First-principles data

GGA-PBEsol run on WC-type NbN (P-6m2), (11-20)-oriented surface, 4.4 Å film finished: density of states within about 0.2 eV of the Fermi level = 0.895 states/eV per atom
SCAN run on CsCNS, (100) film, about 8 Å thick finished: electron affinity = 1.03 eV
HSE06@PBE run on ordered Hf0.5Zr0.5O2 (Pc), (010)-oriented surface, 5.0 Å film finished: computed smallest direct gap = 5.283 eV
r²SCAN run on Al4Sb3As (P-43m) finished: hole mass (harmonic mean over directions) = 0.207 m_e, shear modulus (Hill average) = 34.89 GPa, Young's modulus (Hill average) = 87.65 GPa, highest zone-centre vibration of the computed cell = 357.9 cm⁻¹, energy of mixing from AlAs and AlSb in the F-43m structure = 27.52 meV/atom, Poisson's ratio (Hill average) = 0.256
GGA-PBEsol run on antiferrodistortive TiSrO3 finished: volume = 11.8 Å³ per atom; vs experiment: volume 11.84 Å³/atom (diffraction)
GGA-PBEsol run on ordered CdS0.75Se0.25 (P3m1), substitutional As on the S site (site 3 of 3), 1 in 12 finished: lattice constant a = 4.169 Å, lattice constant c = 13.74 Å, mean distance from the doped site to its 4 nearest neighbours = 2.577 Å, change in volume per atom = 0.617 %
GGA-PBEsol run on ordered PtGe0.5Si0.5 (Pmc2_1), neutral Si on the Ge site, 32-atom cell, from the pure elements finished: formation energy = -0.53 eV
PET-OMat-S (machine-learned potential) run on CdMg2C3N6 (C2/m) finished: formation energy = -0.47 eV per atom
r2SCAN+SOC run on TaNbN2 (P-6m2), (11-20) surface, 5.9 Å film finished: work function = 3.91 eV
HSE06@PBE run on GeO (P4/nmm), sheet, 2 layers finished: electron affinity = 3.21 eV
PBE+D3(BJ) run on ordered NbW0.5Mo0.5S4 (P3m1) (remark: doubtful) finished: density of states within about 0.4 eV of the Fermi level = 0.350 states/eV per atom
LAK run on ordered W0.5Mo0.5SeTe (P-6m2), substitutional Cl on the Se site, 1 in 8 finished: computed gap between filled and empty levels = 0.000 eV
GGA-PBE run on ordered Mo0.25W0.75GeSi (I4mm) (remark: doubtful: it includes the strain energy of another functional's geometry) finished: energy of mixing from WGeSi and MoGeSi in the I4mm structure = -0.906 meV/atom
LDA run on TiW (Cmmm), Hf substituting for Ti, 6.25% Hf finished: lattice constant a = 3.120 Å, lattice constant b = 4.506 Å, lattice constant c = 4.381 Å, mean distance from the doped site to its 8 nearest neighbours = 2.757 Å, change in volume per atom = 0.824 %
HSE run on alpha-MgH2 finished: computed band gap = 4.84 eV
r²SCAN run on hafnium tantalum titanium oxide (HfTaTi2O8) (C2/m) finished: mean distance from Ti to its 6 nearest neighbours = 2.010 Å
EAM (force field) run on Re (P6_3/mmc), neutral vacancy (site 2 of 2), 36-atom cell, from the pure elements finished: formation energy = 3.48 eV
MACE-MPA-0 (machine-learned potential) run on AlIn2PAs2 (Imm2), (010)-oriented surface, 12.5 Å film finished: surface energy = 0.47 J/m²
GGA-PBE run on cubic BAs, (110)-oriented surface, 8.5 Å film finished: surface energy = 1.48 J/m²
MACE-MPA-0+D3(BJ) (machine-learned potential) run on Al2BN3 (Cmc21) finished: energy of mixing from AlN and BN in the P63mc structure = 179.6 meV/atom
GGA-PBEsol run on Na2SO4-III finished: hole mass (harmonic mean over directions) = 3.398 m_e, highest zone-centre vibration of the computed cell = 1150 cm⁻¹
GGA-PBEsol run on rhombohedral Sb, (11-20)-oriented surface, 10.8 Å film finished: mean distance to the nearest neighbour = 2.840 Å, distance between the film's outermost nuclei = 8.373 Å, shortest distance between two atoms = 2.770 Å
GGA-PBE run on gamma-Ni, (001)-oriented surface, 5.2 Å film finished: density of states within about 0.2 eV of the Fermi level = 1.554 states/eV per atom, spin polarisation near the Fermi level = -78.42 %, largest spin moment on one atom = 0.755 μB
GGA-PBEsol run on ordered Ga0.25Al0.75As0.75Sb0.25 (Cm) finished: hole mass (harmonic mean over directions) = 0.186 m_e